Simulation summary

Calculations on ZrSnTe4 in #10 with r²SCAN+D3(BJ)-ATM yield a formation energy from the elements of -0.6 eV per atom.
With r²SCAN-L, we obtain for Zr4Al in #87 (remark: doubtful: it includes the strain energy of another functional's geometry) a formation energy from the elements of -0.2 eV per atom.
Calculations on Sc8As4S3 in #12 with HSE06 (remark: doubtful: it includes the strain energy of another functional's geometry) yield a formation energy from the elements of -1.7 eV per atom.
With r²SCAN+D3(BJ), we obtain for BaSrTl4O4 in #10 a formation energy from the elements of -1.6 eV per atom.
Calculations on Y6SiTe3S2 in #12 with PET-OMat-S (machine-learned potential) yield a formation energy from the elements of -1.5 eV per atom.
Calculations on CaYO2Cl in #12 with TM (remark: doubtful: it includes the strain energy of another functional's geometry) yield a formation energy from the elements of -3.2 eV per atom.
With optB86b-vdW, we obtain for MoSiGe in #153 a formation energy from the elements of -0.2 eV per atom.
Calculations on Hf3Pt2PdZnIn2 in #38 with HSE06 (remark: doubtful: it includes the strain energy of another functional's geometry) yield a formation energy from the elements of -0.9 eV per atom.
Calculations on BeNaAgSiSe4 in #82 with WC (remark: doubtful: it includes the strain energy of another functional's geometry) yield a formation energy from the elements of -0.6 eV per atom.
With MS-PBEl, we obtain for Ba2SrCl6 in #71 (remark: doubtful: it includes the strain energy of another functional's geometry) a formation energy from the elements of -2.6 eV per atom.
With PET-MAD-S 1.6 (machine-learned potential), we obtain for Rb2PdF6 in #225 a formation energy from the elements of -2.4 eV per atom.
Calculations on Sr5N2Se2 in C2/m with HSE06 yield a formation energy from the elements of -1.2 eV per atom.
With PET-OMAD-S (machine-learned potential), we obtain for Ta2NbMo9 in #71 a formation energy from the elements of -0.1 eV per atom.
Calculations on LaPdHg in #189 with rev-vdW-DF2 (remark: doubtful: it includes the strain energy of another functional's geometry) yield a formation energy from the elements of -0.7 eV per atom.
Calculations on L12 TmPt3 with PBEsol yield a formation energy from the elements of -0.8 eV per atom. In the lab, it shows a formation enthalpy of -364 kJ/mol (give or take 0.022, by direct synthesis calorimetry).
Calculations on Sr2Pt3Zn6 in P-62m with PBEsol yield a formation energy from the elements of -0.5 eV per atom.